Simulation summary

trigonal Li3EuSb2 (P-3m1, no. 164) | r2SCAN+rVV10 | D_calc 5.15 g/cm^3 | decomposition energy (negative if stable) 24 meV/atom | cohesive energy Ec 3.04 eV per atom | Fermi-level density of states 0.63 per eV per atom
rhombohedral MoP3S2 (R-3m, no. 166) | r2SCAN+rVV10 | magnetization M 0.0 μB per atom
KSc(SO4)2 (Cm) | PBE0 | volume per atom 15 Å³/atom
Tl2C15F2 (P1) | r2SCAN+rVV10 | volume per atom 12 Å³/atom
tetragonal Tl2Cu2HfSe4 (P4_2/mcm, no. 132) | r2SCAN+rVV10 | formation enthalpy -0.7 eV per atom
hexagonal AgTaS2 (P6_3/mmc, no. 194) | HSE06 | magnetization M 0.0 μB per atom
tetragonal Na2[B(OH)4]Cl (P4/nmm, no. 129) | evGW0 from r2SCAN | smallest direct gap from eigenvalue self-consistent GW0 9.26 eV
monoclinic K2Zn3InAs4 (Cm, no. 8) | r2SCAN+rVV10 | D_calc 4.71 g/cm^3 | decomposition energy (negative if stable) 22 meV/atom | cohesive energy Ec 2.63 eV per atom | Fermi-level density of states 0.20 per eV per atom
LiBO2 (R32) | r2SCAN | volume per atom 8 Å³/atom [measured: LiBO2 (P21/c): volume = 9.26 Å³/atom (diffraction)]
rhombohedral NaCrTc2O6 (R3, no. 146) | r2SCAN+U | volume per atom 11 Å³/atom
triclinic FeNbV2O7 (P-1, no. 2) | r2SCAN+U | D_calc 5.06 g/cm^3 | decomposition energy (negative if stable) 31 meV/atom
trigonal Cr3Si11O16Se9 (P-3m1, no. 164) | r2SCAN+rVV10 | incompressibility 50 GPa
monoclinic K2Cr3As3 (Pm, no. 6) | r2SCAN | formation enthalpy -0.4 eV per atom
Li4SeO5 (I4/m) | r2SCAN | D_calc 3.67 g/cm^3 | cohesive energy Ec 3.96 eV per atom
hexagonal Zr5MnAl3 (P6_3/mcm, no. 193) | r2SCAN | formation enthalpy -0.3 eV per atom
CuSe2Br (P21/c) | r2SCAN+rVV10 | formation enthalpy -0.2 eV per atom
cubic YScF6 (Fm-3m, no. 225) | r2SCAN | formation enthalpy -4.3 eV per atom
orthorhombic K2PtI2F2 (Immm, no. 71) | r2SCAN | magnetization M 0.0 μB per atom
RbBiSe2 (R-3m) | PBE | formation enthalpy -0.8 eV per atom
Zn3W5N8 (R3m) | r2SCAN | D_calc 12.60 g/cm^3 | decomposition energy (negative if stable) 221 meV/atom | cohesive energy Ec 5.40 eV per atom | Fermi-level density of states 0.21 per eV per atom
tetragonal Hf3Au2 (P4/nmm, no. 129) | r2SCAN | G 60 GPa | E 157 GPa
rhombohedral TlBiTe2 (R-3m, no. 166) | HSEsol | magnetization M 0.0 μB per atom
Mn3FeO4F4 (C2) | r2SCAN+U | maximum on-site magnetic moment 3.94 Bohr magnetons | Js 0.63 T | energetic preference for ferromagnetism over the lowest-lying alternative ordering -43 meV per magnetic atom
tetragonal Sr2TaMoO6 (I4/m, no. 87) | r2SCAN | magnetization M 0.0 μB per atom
K2MnTe2 (Ibam) | r2SCAN+rVV10 | degree of spin polarisation of a current flowing in the best direction 0.0 % | maximum altermagnetic spin splitting 0.00 eV | average altermagnetic (AM) splitting of opposite-spin bands 0.000 eV
rhombohedral Ti2NbNi9 (R-3m, no. 166) | r2SCAN | magnetization M 0.0 μB per atom
monoclinic BiSb2Se2 (C2/m, no. 12) | r2SCAN+D4 | magnetization M 0.0 μB per atom
monoclinic CoMn2OsO6 (P2_1/c, no. 14) | r2SCAN+U | maximum on-site magnetic moment 4.09 Bohr magnetons | Js 1.21 T | unsigned degree of spin polarisation at EF 91 % | energetic preference for ferromagnetism over the lowest-lying alternative ordering 5 meV per magnetic atom
hcp Ni | PBE | D_calc 8.93 g/cm^3 | cohesive energy Ec 4.73 eV per atom | Fermi-level density of states 2.24 per eV per atom [measured: Ni (Fm-3m): cohesive energy = 430.1 kJ/mol, or 4.458 eV per atom (enthalpy of atomisation); Ni (α): density = 8.9 g/cm³ (293 K)]
rhombohedral Ca2AlSbO6 (R3, no. 146) | r2SCAN | volume per atom 12 Å³/atom
orthorhombic KCuMnF6 (Pccm, no. 49) | r2SCAN | maximum altermagnetic spin splitting 0.42 eV | average altermagnetic (AM) splitting of opposite-spin bands 0.128 eV | stabilization energy of the best altermagnetic state over the best non-altermagnetic state 6.0 meV per magnetic atom
rhombohedral K4FeTe3O12 (R-3m, no. 166) | r2SCAN | volume per atom 13 Å³/atom